Q: What does PBE force theorem, Monte Carlo give for orthorhombic YCo5 (Cmmm) (transition: Curie)?
A: The Curie temperature T_C from force-theorem exchange parameters is 1026 K.
In experiments on YCo5 (P6/mmm), the Curie temperature is 978 K.

Q: What does HSE give for beta-boron trioxide (Cmc21)?
A: The calculated electronic band gap is 10.63 eV.
Experiment gives B2O3 (α, hexagonal, P3121) a band gap of 9.0 eV.

Q: What does HSE give for Ra2MnO4 (Fmm2)?
A: The redshift of the HSE06 gap E_g upon FM alignment of the moments is 0.28 eV and the FM-state bandgap (HSE06) is 1.43 eV.

Q: What does r2SCAN+U give for rhombohedral Mn5O8 (R-3m)?
A: The average volume per atom is 10.7 Å³ per atom.
Measurements on Mn5O8 (C2/m) find a volume of 10.42 Å³/atom (diffraction).